## Nb3Cr3N (space group Fd-3m)
r2SCAN+rVV10 results
bulk elastic modulus: 225 GPa

## CoNi$_{7}$Si$_{8}$ (space group P-1)
r2SCAN+rVV10 results
remark: 24% if the elements aren't told apart
area fraction of the dominant facet family in the Wulff shape: 10 %

## LuFe2Co (space group R-3m), (11-20) surface
r2SCAN results
surface formation energy: 2.0 J m⁻²

## CdC2O2N2H6I2 (space group P-1)
r2SCAN results
r2SCAN electronic dielectric constant: 3.16

## SrMg$_{9}$Ag$_{3}$ (space group C2/m)
r2SCAN results
cell volume per atom: 22 Å³ per atom

## YNbSi (space group P4/nmm)
PBEsol results
remark: the magnetic order is undecided
largest local moment: 0.16 μ_B
J$_{s}$: 0.10 T
unsigned degree of spin polarisation at E$_{F}$: 4 %
lowest energy among non-FM spin configurations, referenced to FM: 2 meV per magnetic atom

## AlSn$_{15}$O$_{32}$(011) surface (space group Fmmm)
PBEsol results
surface formation energy: 1.3 J m⁻²

## CaPr$_{2}$Te$_{4}$ (space group P2/m)
HSE06 results
remark: 4f levels left out
calculated band gap E$_{g}$: 1.1 eV

## Ca3Ga2Si3O12 (space group Ia-3d)
HSE06 (on a learned potential's structures, which DFT didn't relax again where its forces were small, with any size correction from that potential's own relaxations, and in HSE06's lattice) results
energy barrier for interstitial hydrogen migration in three dimensions with the HSE06 hybrid functional: 0.603 eV

## (11-20) Mg2MnWO6 surface (space group R3, #146)
HSE06, as a correction to r2SCAN+U+rVV10 results
remark: a learned potential puts a cut that couldn't be used 0.56 J/m² lower
HSE06 ionization potential: 6.84 eV
HSE06 electron affinity of the most stable surface: 3.66 eV

## Hf$_{3}$Zn$_{2}$Ga$_{10}$Al (space group P4mm)
r2SCAN+rVV10 results
E$_{form}$: -0.3 eV/atom

## HoVO3 (space group Pnma)
r2SCAN+U+rVV10 results
calculated density: 7.98 g/cm^3
energy relative to competing phases: -61 meV per atom

## NaInTe2 (space group Ibam)
r2SCANh results
calculated band gap E$_{g}$: 1.7 eV

## Mg$_{2}$Rh (space group I4/mmm), neutral missing Mg atom
r2SCAN with the RPA's correction results
formation energy of a neutral Mg vacancy including the random phase approximation correction: 2.36 eV

## Ag$_{2}$S$_{3}$ (space group Fdd2)
r2SCAN results
E$_{form}$: 0.0 eV/atom

## BaZrN$_{2}$ (space group P4/nmm)
the RPA on formation and cohesion (on r2SCAN's orbitals) results
remark: from hcp Zr
random-phase-approximation (RPA) formation energy: -1.41 eV/atom

## γ-PbGe$_{4}$O$_{9}$
r2SCAN, averaged at 300 K, over all directions results
avg. m$_{h}$*: 4.56 m_0

## CuGeON (space group Pmc21)
HSE06 results
calculated lowest direct bandgap: 2.89 eV
calculated fundamental gap including spin–orbit effects: 2.33 eV
calculated density: 5.12 g/cm^3
energy relative to competing phases: 67 meV per atom

## Sn4Se3S (space group Pmn21), (010) surface
r2SCAN results
surface formation energy: 0.1 J m⁻²

## ZnGeTeO$_{6}$ (space group P4$_{2}$nm)
HSE06 results
cell volume per atom: 10 Å³ per atom

## Tl$_{2}$S$_{5}$ (space group P2$_{1}$2$_{1}$2$_{1}$)
the study of doping limits (r2SCAN+rVV10, against HSE06's band edges) results
E$_{pin}$(p-type) − E$_{VBM}$: 0.15 eV

## Cu2NiSnO4 (space group C2/m)
r2SCAN results
shear modulus μ: 48 GPa
E: 131 GPa

## Ce$_{3}$Cu$_{4}$Ge$_{4}$ (space group Immm)
r2SCAN results
calculated density: 7.72 g/cm^3
energy relative to competing phases: 24 meV per atom
cohesive energy: 4.52 eV/atom
DOS at E$_{F}$: 0.65 per eV per atom

## Sc$_{8}$Te (space group I4/mmm)
r2SCAN+rVV10 results
largest local moment: 0.30 μ_B
J$_{s}$: 0.01 T
unsigned degree of spin polarisation at E$_{F}$: 13 %

## AlAsO$_{4}$ (space group I-4)
r2SCAN results
cell volume per atom: 16 Å³ per atom
measured: AlAsO4 (P3121): volume 13.66 Å³/atom (diffraction)

## BaMg$_{6}$O(PO$_{4}$)$_{4}$ (space group R-3m)
r2SCAN results
magnetic moment: 0.0 μB per atom

## Mg$_{3}$Si$_{2}$Se$_{6}$(0001) surface (space group P-31c), slab: large
the study of adsorption in HSE06 (starting from r2SCAN+rVV10's structures) results
adsorption energy E$_{ads}$ of CO calculated with the HSE06 hybrid functional: -0.51 eV

## In(SH)S (space group Pmn21)
r2SCAN+rVV10 results
calculated density: 4.12 g/cm^3
energy relative to competing phases: 7 meV per atom
cohesive energy: 3.33 eV/atom

## ordered CuBSe$_{0.5}$S$_{1.5}$ (space group C2)
HSE06 with spin-orbit coupling where it matters, averaged at 300 K, over all directions results
average effective mass of holes with the HSE06 hybrid functional: 0.61 m_0

## niningerite (MgS), Te at the S position
the study of a defect (r2SCAN, against HSE06's band edges, with one trapped carrier's self-interaction removed) results
ΔH$_{f}$ of the defect at E$_{F}$ = E$_{VBM}$ + E$_{g}$/2 in its most favorable growth limit: 1.06 eV

## Sc$_{3}$CuAl$_{3}$Ge$_{2}$ (space group P-62m)
r2SCAN+rVV10 results
bulk elastic modulus: 104 GPa

## Ti$_{3}$Ta$_{2}$C$_{4}$ (space group C2/m)
PBEsol results
E$_{form}$: -0.9 eV/atom